DFT results

Mg2Cd3TeS4 (I-4m2) was studied in r2SCAN+rVV10, where its volume per atom equals 25.6 Å^3/atom.

AuRhSe2 (R-3m) was studied in r2SCAN meta-GGA, where its volume per atom equals 22.0 Å^3/atom.

Within r2SCAN meta-GGA, Zr3NbRu4 (Pmmm) is found to have a volume per atom of 16.9 Å^3/atom.

Eu(BH4)3 (Fm-3c) was studied in r2SCAN meta-GGA, where its volume per atom equals 11.0 Å^3/atom.

Within r2SCAN meta-GGA, Ba3Zn9Al2 (Immm) is found to have a volume per atom of 22.9 Å^3/atom.

Within r2SCAN meta-GGA, Au5Al3 (P4/mmm) is found to have a volume per atom of 16.4 Å^3/atom.

NdPd2Ge2 (I4/mmm) was studied in r2SCAN meta-GGA, where its volume per atom equals 18.9 Å^3/atom.

Hf3Pd12Au (P4/mmm) was studied in r2SCAN meta-GGA, where its volume per atom equals 15.8 Å^3/atom.

LaPtZn (Pnma) was studied in r2SCAN meta-GGA, where its volume per atom equals 21.4 Å^3/atom.

Within r2SCAN meta-GGA, YNi9In2 (R-3m) is found to have a volume per atom of 13.3 Å^3/atom.

Within r2SCAN meta-GGA, Pd4Ga3 (R-3) is found to have a volume per atom of 14.9 Å^3/atom.

Cs2TlBaBr5 (Cmc21) was studied in r2SCAN+rVV10, where its volume per atom equals 41.6 Å^3/atom.

AgNpBr5 (C2/c) was studied in r2SCAN+rVV10, where its volume per atom equals 33.1 Å^3/atom.

Within r2SCAN+rVV10, Sn2Se3 (Cc) is found to have a volume per atom of 31.4 Å^3/atom.

Within r2SCAN+rVV10, SbTe3 (Pmmm) is found to have a volume per atom of 31.4 Å^3/atom.

Within r2SCAN meta-GGA, Zr2BiS (R3m) is found to have a volume per atom of 21.6 Å^3/atom.

Within r2SCAN+U+rVV10, MoBrCl3 (P-1) is found to have a volume per atom of 25.8 Å^3/atom.

Cu2OF2 (Fddd) was studied in r2SCAN meta-GGA, where its volume per atom equals 14.6 Å^3/atom.

YMnW2O8 (P-1) was studied in r2SCAN+U, where its volume per atom equals 12.2 Å^3/atom.

Within r2SCAN meta-GGA, LaYCu10 (Pmmm) is found to have a volume per atom of 15.0 Å^3/atom.

BaPt2As2 (C2/m) was studied in r2SCAN meta-GGA, where its volume per atom equals 22.9 Å^3/atom.

Zn2Ga2Al3 (C2/m) was studied in r2SCAN meta-GGA, where its volume per atom equals 15.9 Å^3/atom.

La2NiIr4Sb3 (P-4m2) was studied in r2SCAN meta-GGA, where its volume per atom equals 20.6 Å^3/atom.

Mg2RhAu (Fm-3m) was studied in r2SCAN meta-GGA, where its volume per atom equals 15.8 Å^3/atom.

YSc2MgAu4 (R-3m) was studied in r2SCAN meta-GGA, where its volume per atom equals 20.0 Å^3/atom.

SrPt2Al3 (C2/m) was studied in r2SCAN meta-GGA, where its volume per atom equals 20.1 Å^3/atom.

Ag6Cu6Sb4SeS12 (I-43m) was studied in r2SCAN meta-GGA, where its volume per atom equals 21.3 Å^3/atom.

ThGa2 (P6/mmm) was studied in r2SCAN meta-GGA, where its volume per atom equals 22.2 Å^3/atom. Measurements on it find a volume of 22.17 Å³/atom (diffraction).

Within r2SCAN meta-GGA, Fe2Ge3 (P-4c2) is found to have a volume per atom of 14.0 Å^3/atom.

Within r2SCAN+U, Ca2NiFeO6 (C2/m) is found to have a volume per atom of 10.4 Å^3/atom.

Within r2SCAN meta-GGA, NaSi2O4(OH)·H2O (Fdd2) is found to have a volume per atom of 10.8 Å^3/atom. Experiment gives it a volume of 10.89 Å³/atom (diffraction).

Within r2SCAN+rVV10, Cs6Br3ClF2 (C2/m) is found to have a volume per atom of 37.9 Å^3/atom.